rev-vdW-DF2 run on trigonal Zr2HfS6 (P-3m1), -1.5% (0001) biaxial strain finished: V/N = 18.8 Å³/atom
GFN1-xTB (tight binding) run on WMoS4 (P-6m2), -1.2% uniaxial strain along [11-20] finished: V/N = 17.2 Å³/atom
PBE run on LiVAsO5 (Pnma), -0.75% uniaxial strain along [100] finished: V/N = 11.8 Å³/atom [measured: unstrained LiVAsO5 (Pnma): volume = 11.39 Å³/atom (diffraction)]
PBE run on TiO2 (P3221) finished: V/N = 20.0 Å³/atom [measured: TiO2 (P42/mnm): volume = 10.41 Å³/atom (diffraction)]
PBEsol run on rhombohedral VBiNa2O6 (R3) finished: V/N = 11.8 Å³/atom
r²SCAN run on FeO (Fm-3m) finished: V/N = 9.7 Å³/atom [measured: volume = 10.12 Å³/atom (298 K, diffraction)]
PBE run on trigonal CuZn4MgO6 (P3m1) finished: V/N = 12.2 Å³/atom
PET-MAD-S 1.6 (machine-learned potential) run on monoclinic Ge3Si3C (Cm), +2% uniaxial strain parallel to [001] finished: V/N = 18.2 Å³/atom